AM05 run on monoclinic SrIn2O4 (P21/m) finished: volume = 15 Å³ per atom [experiment: SrIn2O4 (Pnma): volume 13.10 Å³/atom (diffraction)]
r2SCAN+rVV10 run on Zr2SnS6 (C2/m) finished: volume = 23 Å³ per atom
PET-MAD-S 1.6 (machine-learned potential) run on orthorhombic Al3NPAs (Imm2), at 7.5 GPa finished: volume = 16 Å³ per atom
r2SCAN meta-GGA run on rhombohedral BaSnS3 (R-3c) finished: volume = 25 Å³ per atom